Computed values

CGe2Si5 in I-42m, #121 by evGW0@r²SCAN -> calculated band gap 0.83 eV
MgAg2Al2 in C2/m, +1.2% biaxial strain in the (001) plane by HSE06 hybrid DFT (remark: doubtful) -> energy relative to the unstrained cell 2.070 meV/atom
GdGa3O6 in C2/m, #12 by DFT (PBEsol) -> mean distance from Ga to its 4 nearest neighbours 1.939 Å, mean distance from Gd to its 4 nearest neighbours 2.259 Å
wurtzite SiGe in P63mc, #186, under an applied pressure of 2 GPa by HSE06 hybrid DFT -> lowest optical phonon at the zone centre (negative if imaginary) 74.17 cm⁻¹
LaYSe3 in Fdd2, #43 by DFT (PBEsol) -> mean electron mass 0.49 electron masses
MgMnCo2 in P4/mmm by HSE03 (remark: doubtful: it relaxed to a cell whose proportions differ from the given one's by over 8%) -> lowest optical phonon at the zone centre (negative if imaginary) 143.1 cm⁻¹
LaTiPt2Ga in I-4m2 by PET-MAD-S 1.6 (machine-learned potential) -> bulk modulus 120 GPa
Mn2GaC MAX phase in P63/mmc by r²SCAN+SOC -> density of states within about 0.2 eV of the Fermi level 0.381 states/eV per atom, largest spin moment on one atom 2.676 μB, largest orbital moment on one atom, in size 0.013 μB [experimental value: Mn2GaC (P63/mmc): ordered moment 1.51 μB (film, 150 nm, for Mn, 300 K, neutron diffraction)]
PtCu in P4/mmm, #123 by r2SCAN meta-GGA -> resistivity from phonons at 300 K (in the basal plane) 5.832 μΩ cm, resistivity from phonons at 300 K (along c) 6.271 μΩ cm, electron-phonon coupling constant λ 0.284, electrons' mean free path at 300 K 15.42 nm
gamma-TeO2 in P212121, +1.5% shear strain between [010] and [001] by PET-OMat-S (machine-learned potential) -> energy relative to the unstrained cell 0.436 meV/atom, shear stress 0.549 GPa
Cs2Na2HfSe3S in P1, #1 by DFT (PBEsol) (remark: without LO-TO splitting) -> top optical phonon 365 cm⁻¹
LaNiCu2 in R3m, #160 by DFT (PBEsol) -> lowest optical phonon at the zone centre (negative if imaginary) 68.35 cm⁻¹